DFT results

At the r2SCAN+rVV10 level, monoclinic La6As3PS2 (C2/m) shows an imaginary part of the interband dielectric function at 0.5 eV of 1.5, an imaginary part of the interband dielectric function at 0.75 eV of 0.75, an imaginary part of the interband dielectric function at 1 eV of 0.40, an imaginary part of the interband dielectric function at 1.25 eV of 0.33, an imaginary part of the interband dielectric function at 1.5 eV of 0.55 and an imaginary part of the interband dielectric function at 2 eV of 4.1.
At the r2SCAN level, Ti2RuZn (P4/mmm) shows a L* (CIELAB colour) of 80, a CIELAB a* (+ red, − green) of -5, a yellowness (b*) of 5 and a CIELAB chroma C* of 7.
At the r2SCAN level, Cs2Na2IrO4 (C2/m) shows a K0 of 48 GPa.
At the r2SCAN level, monoclinic Mo2CrPd8 (C2/m) shows a K0 of 192 GPa.
According to r2SCAN, monoclinic Y4V2Zn3C3 (C2/c) has a Vzz(V) of 4.12 ×10²¹ V/m², a V-site field-gradient asymmetry parameter of 0.05, a magnitude of the V quadrupole coupling constant of 5.18 MHz and a highest zero-field quadrupole resonance frequency of the V nuclei of 1.11 MHz.
According to r2SCAN, YNbSi (I4/mmm) has an imaginary part of the interband dielectric function at 3 eV of 13 and an imaginary part of the interband dielectric function at 5 eV of 7.2.
According to r2SCAN+U, Mn2O3F (Cmcm) has a me* along a of 0.37 m_0, an electron effective mass along b of 0.44 m_0 and an electron m* (∥ c) of 0.84 m_0.
According to r2SCAN, YNiAl4 (Cmcm) has a ħω_p of 4.38 eV, an rms band velocity at the Fermi level of 6.09 ×10⁵ m/s, a figure of merit ρ0λ of 16.8 ×10⁻¹⁶ Ω m², a minimum unscreened plasma frequency of 2.91 eV, a maximum plasma frequency of 5.14 eV and an electrical resistivity times electron mean free path (ρ·λ) for transport along the best axis of 12.4 ×10⁻¹⁶ Ω m².
According to r2SCAN+U, rhombohedral Na2ScPuO6 (R-3) has a Sc 3d orbital occupancy per atom of 1.2, a mean energy of the filled scandium 3d states measured from the valence band edge of -2.45 eV, a Pu 6d orbital occupancy per atom of 1.7, a mean energy of the filled plutonium 6d states measured from the valence band edge of -3.17 eV, a Pu 5f orbital occupancy per atom of 4.7 and a mean energy of the filled plutonium 5f states measured from the valence band edge of -1.83 eV.
At the r2SCAN level, K2CrHf2S6 (C2/m) shows a formation energy of -1.63 eV/atom.
At the HSE06 level, orthorhombic cobalt antimony sulfide (Pbca) shows a theoretical minimum vertical gap between the valence and conduction bands of 1.24 eV, a theoretical band-gap energy (incl. SOC) of 1.01 eV and a theoretical smallest direct gap including spin–orbit coupling (SOC) of 1.25 eV. When it is measured, the band gap is 0.69 eV (polycrystal, Arrhenius slope of the intrinsic resistivity above 700 K) and the band gap is 0.62 eV (single crystal, 10 K, absorption edge in optical conductivity).
According to r2SCAN+U, orthorhombic BiCr2TiO8 (Cmmm) has a solar-weighted absorptance of an optically thick sample of 79 %, a VLT (10 nm film) of 70 %, a bandwidth of hyperbolic dispersion of 0.06 eV and an absorptive part ε2 of the interband dielectric function averaged from 800 to 2500 nm of 3.1.
According to r2SCAN, monoclinic ScTiFeSi2 (C2/m) has a C46 of -6.8 GPa.
At the r2SCAN+rVV10 level, tetragonal Y4SbSe3 (I4/mmm) shows a ρλ product along the least favorable axis of 16.5 ×10⁻¹⁶ Ω m².
According to r2SCAN+rVV10, La3ScSb2 (Immm) has a ρλ product along the least favorable axis of 46.6 ×10⁻¹⁶ Ω m² and a spin polarisation of the current of 35 %.
At the r2SCAN level, tetragonal Er11In6Si4 (I4/mmm) shows an Er 5d orbital occupancy per atom of 2.0, an EF-referenced center of mass of the occupied Er 5d partial DOS of -1.92 eV, an In 5s orbital occupancy per atom of 1.1, an EF-referenced center of mass of the occupied In 5s partial DOS of -5.63 eV, an In 5p orbital occupancy per atom of 2.4 and an EF-referenced center of mass of the occupied In 5p partial DOS of -2.08 eV.